Simulation summary

Task: estimate the DFT (PBEsol) result for clinoenstatite-type magnesium metagermanate.
Answer: unit-cell parameter a 9.620 Å, unit cell dimension b 8.949 Å, c lattice constant 5.179 Å, density ρ 4.396 g/cm³, ⟨d$_{NN}$⟩ 1.806 Å and conventional unit-cell parameter β 100.8 deg
Measurements on it find a = 9.59, b = 8.923, c = 5.155 Å (high clinopyroxene, 40 K, X-ray powder diffraction, on the paper's own axes). Measurements on MgGeO3 (ilmenite, R-3) find a density of 4.97 g/cm³.

Task: estimate the DFT (PBEsol) result for Sn$_{5}$SSe$_{4}$ in R$\bar{3}$m.
Answer: unit-cell parameter a 4.179 Å, c lattice constant 51.10 Å, density ρ 6.069 g/cm³, ⟨d$_{NN}$⟩ 2.945 Å, shortest bond length from Sn to its first coordination sphere 2.888 Å and distance from Sn to its farthest first-shell neighbor 2.971 Å

Q: What does DFT (PBE) give for K4PbCTe in R3m?
A: The unit-cell parameter a is 5.598 Å, the c lattice constant is 34.32 Å, the density ρ is 2.692 g/cm³ and the ⟨d$_{NN}$⟩ is 2.992 Å.

Task: estimate the DFT (PBE) result for ZrW5N6 in P-31m (-0.5% uniaxial strain along [1-100]).
Answer: unit-cell parameter a 4.983 Å, c lattice constant 5.826 Å, density ρ 14.45 g/cm³, ⟨d$_{NN}$⟩ 2.194 Å, shortest bond length from W to its first coordination sphere 2.177 Å and distance from W to its farthest first-shell neighbor 2.225 Å

Q: What does DFT (PBE) give for Cd2SeTe in Amm2?
A: The unit-cell parameter a is 5.615 Å, the unit cell dimension b is 5.784 Å, the c lattice constant is 7.048 Å, the density ρ is 6.259 g/cm³ and the ⟨d$_{NN}$⟩ is 2.770 Å.

Q: What does r2SCAN meta-GGA give for Hf$_{2}$ZrRuN$_{4}$ in Pmmm (biaxial ε$_{∥}$ = -1.6%, (001) plane)?
A: The unit-cell parameter a is 3.160 Å, the unit cell dimension b is 4.463 Å, the c lattice constant is 6.272 Å, the density ρ is 11.36 g/cm³, the ⟨d$_{NN}$⟩ is 2.204 Å and the shortest bond length from Zr to its first coordination sphere is 2.232 Å.

Task: estimate the DFT-LDA result for wurtzite boron nitride (+1.5% [0001] uniaxial strain).
Answer: unit-cell parameter a 2.521 Å, c lattice constant 4.238 Å, density ρ 3.533 g/cm³, ⟨d$_{NN}$⟩ 1.550 Å, shortest bond length from B to its first coordination sphere 1.550 Å and distance from B to its farthest first-shell neighbor 1.587 Å
Experiment gives unstrained BN (w-BN, P63mc) a = 2.55, c = 4.213 Å (298 K, X-ray structural analysis). Experiment gives unstrained BN (wurtzite, P63mc) a density of 3.48 g/cm³ (300 K).

Q: What does DFT (PBEsol) give for BiVSe$_{4}$ in Cmcm?
A: The unit-cell parameter a is 9.106 Å, the unit cell dimension b is 7.689 Å, the c lattice constant is 9.718 Å, the density ρ is 5.621 g/cm³, the ⟨d$_{NN}$⟩ is 2.348 Å and the minimum distance from Bi to any other atom is 2.736 Å.

Q: What does DFT (PBE) give for MnFe$_{2}$Ge in R$\bar{3}$m (remark: doubtful)?
A: The unit-cell parameter a is 4.027 Å, the c lattice constant is 9.886 Å, the density ρ is 8.585 g/cm³, the ⟨d$_{NN}$⟩ is 2.445 Å, the shortest bond length from Fe to its first coordination sphere is 2.441 Å and the distance from Fe to its farthest first-shell neighbor is 2.886 Å.

Q: What does DFT-LDA give for GeSi3 in P3m1?
A: The unit-cell parameter a is 3.843 Å, the c lattice constant is 6.351 Å, the density ρ is 3.208 g/cm³ and the ⟨d$_{NN}$⟩ is 2.354 Å.

Q: What does DFT (PBEsol) give for FeTe (iron telluride) in Cmcm (remark: doubtful)?
A: The unit-cell parameter a is 3.824 Å and the c lattice constant is 5.260 Å.

Task: estimate the PBE+U result for NaMgFeF$_{6}$ in P$\bar{3}$1c.
Answer: unit-cell parameter a 5.300 Å and c lattice constant 8.963 Å

Task: estimate the r2SCAN meta-GGA result for ordered In0.25Ga0.25Al0.5As0.25Sb0.75 in Pm, No. 6 (-2% uniaxial deformation along [010]).
Answer: unit-cell parameter a 7.137 Å, unit cell dimension b 4.235 Å, c lattice constant 7.563 Å, density ρ 4.930 g/cm³, ⟨d$_{NN}$⟩ 2.590 Å and shortest bond length from As to its first coordination sphere 2.505 Å

Q: What does DFT (PBEsol) give for Sn$_{3}$GeSi$_{2}$N$_{8}$ in Pm (biaxial ε$_{∥}$ = -1.5%, (001) plane)?
A: The unit-cell parameter a is 8.048 Å, the unit cell dimension b is 3.126 Å, the c lattice constant is 8.316 Å, the density ρ is 5.329 g/cm³, the ⟨d$_{NN}$⟩ is 1.830 Å and the shortest bond length from Sn to its first coordination sphere is 1.980 Å.

Q: What does DFT (PBEsol) give for Nb$_{2}$TiVO$_{8}$ in Pmmm (biaxial ε$_{∥}$ = +3%, (001) plane)?
A: The unit-cell parameter a is 3.041 Å, the unit cell dimension b is 6.839 Å, the c lattice constant is 6.604 Å, the density ρ is 4.989 g/cm³, the ⟨d$_{NN}$⟩ is 2.008 Å and the shortest bond length from Ti to its first coordination sphere is 2.004 Å.

Task: estimate the DFT (PBEsol) result for InAlP$_{2}$ in P$\bar{4}$m2.
Answer: unit-cell parameter a 4.008 Å, c lattice constant 5.664 Å, density ρ 3.719 g/cm³ and ⟨d$_{NN}$⟩ 2.420 Å

Task: estimate the DFT (PBEsol) result for WTi3O8 in P2/m (at 7.5 GPa).
Answer: unit-cell parameter a 4.631 Å, unit cell dimension b 2.881 Å, c lattice constant 9.222 Å, density ρ 6.146 g/cm³, ⟨d$_{NN}$⟩ 1.924 Å and shortest bond length from Ti to its first coordination sphere 1.895 Å

Q: What does r2SCAN meta-GGA give for CdHgZn3S5 in R3m?
A: The unit-cell parameter a is 3.932 Å, the c lattice constant is 49.06 Å, the density ρ is 5.077 g/cm³, the ⟨d$_{NN}$⟩ is 2.386 Å, the shortest bond length from Cd to its first coordination sphere is 2.498 Å and the distance from Cd to its farthest first-shell neighbor is 2.515 Å.

Q: What does DFT (PBE) give for Ta3Mn5B2 in P4/mbm?
A: The unit-cell parameter a is 8.815 Å and the c lattice constant is 3.046 Å.

Q: What does DFT (PBEsol) give for VOSe in Cmmm (-1.2% [100] uniaxial strain)?
A: The unit-cell parameter a is 6.335 Å, the unit cell dimension b is 8.911 Å, the c lattice constant is 2.937 Å, the density ρ is 5.845 g/cm³, the ⟨d$_{NN}$⟩ is 2.088 Å and the shortest bond length from Se to its first coordination sphere is 2.428 Å.

Q: What does DFT (PBE) give for HoCo9Si2 in I41/amd?
A: The unit-cell parameter a is 9.632 Å and the c lattice constant is 6.260 Å.

Q: What does DFT (PBE) give for Li$_{6}$CS in P$\bar{6}$m2?
A: The unit-cell parameter a is 3.993 Å, the c lattice constant is 7.219 Å, the density ρ is 1.428 g/cm³, the ⟨d$_{NN}$⟩ is 2.173 Å, the shortest bond length from S to its first coordination sphere is 2.305 Å and the distance from S to its farthest first-shell neighbor is 2.770 Å.

Task: estimate the DFT (PBEsol) result for CoAgAl$_{2}$ in P4/mmm (+2% [001] uniaxial strain).
Answer: unit-cell parameter a 2.830 Å, c lattice constant 6.832 Å, density ρ 6.701 g/cm³, ⟨d$_{NN}$⟩ 2.543 Å, shortest bond length from Ag to its first coordination sphere 2.830 Å and distance from Ag to its farthest first-shell neighbor 2.834 Å

Q: What does r2SCAN meta-GGA give for SrCu$_{2}$Sb$_{2}$ in P4/nmm (biaxial ε$_{∥}$ = -0.5%, (001) plane)?
A: The unit-cell parameter a is 4.541 Å, the c lattice constant is 10.84 Å, the density ρ is 6.809 g/cm³, the ⟨d$_{NN}$⟩ is 2.783 Å, the shortest bond length from Sr to its first coordination sphere is 3.417 Å and the distance from Sr to its farthest first-shell neighbor is 3.977 Å.
In experiments on unstrained SrCu2Sb2 (CaBe2Ge2-type tetragonal, P4/nmm), a = 4.516, c = 10.901 Å (300 K, powder XRD).

Task: estimate the DFT (PBE) result for Na$_{2}$CO$_{3}$ (sodium carbonate) in C2/m.
Answer: unit-cell parameter a 8.959 Å, unit cell dimension b 5.340 Å, c lattice constant 6.144 Å, density ρ 2.450 g/cm³, ⟨d$_{NN}$⟩ 1.692 Å and conventional unit-cell parameter β 102.2 deg
Measurements on it find a = 8.905, b = 5.237, c = 6.045 Å (on the paper's own axes) and a density of 2532 kg/m³, or 2.532 g/cm³ (293 K).

Task: estimate the PBE+U result for Er$_{2}$EuMn$_{9}$ in R$\bar{3}$m.
Answer: unit-cell parameter a 5.337 Å and c lattice constant 23.40 Å

Task: estimate the r2SCAN meta-GGA result for Ag$_{3}$In$_{3}$Sn$_{2}$ in Pmm2 (at 4 gigapascals).
Answer: unit-cell parameter a 4.442 Å, unit cell dimension b 6.065 Å, c lattice constant 6.498 Å, density ρ 8.589 g/cm³, ⟨d$_{NN}$⟩ 2.881 Å and shortest bond length from Ag to its first coordination sphere 2.786 Å

Q: What does DFT (PBE) give for Fe$_{2}$PtNi$_{9}$ in P4/mmm?
A: The unit-cell parameter a is 3.586 Å, the c lattice constant is 10.73 Å, the density ρ is 10.05 g/cm³ and the ⟨d$_{NN}$⟩ is 2.498 Å.

Q: What does PBE+U give for Ca$_{4}$V$_{2}$O$_{9}$ in P6$_{3}$/m?
A: The unit-cell parameter a is 5.543 Å and the c lattice constant is 14.92 Å.

Task: estimate the DFT (PBEsol) result for Zr$_{2}$Ta$_{3}$C$_{5}$ in C2/m.
Answer: unit-cell parameter a 10.61 Å, unit cell dimension b 3.201 Å, c lattice constant 7.851 Å, density ρ 11.25 g/cm³, ⟨d$_{NN}$⟩ 2.238 Å and conventional unit-cell parameter β 119.6 deg

Task: estimate the DFT (PBEsol) result for KLaSn$_{2}$O$_{6}$ in P4/mmm.
Answer: unit-cell parameter a 4.048 Å, c lattice constant 8.176 Å, density ρ 6.340 g/cm³ and ⟨d$_{NN}$⟩ 2.185 Å

Task: estimate the rVV10 result for CrPtS$_{4}$ in P2/m (biaxial ε$_{∥}$ = +3%, (100) plane).
Answer: unit-cell parameter a 4.951 Å, unit cell dimension b 3.656 Å, c lattice constant 6.268 Å, density ρ 5.493 g/cm³, ⟨d$_{NN}$⟩ 2.427 Å and shortest bond length from Cr to its first coordination sphere 2.420 Å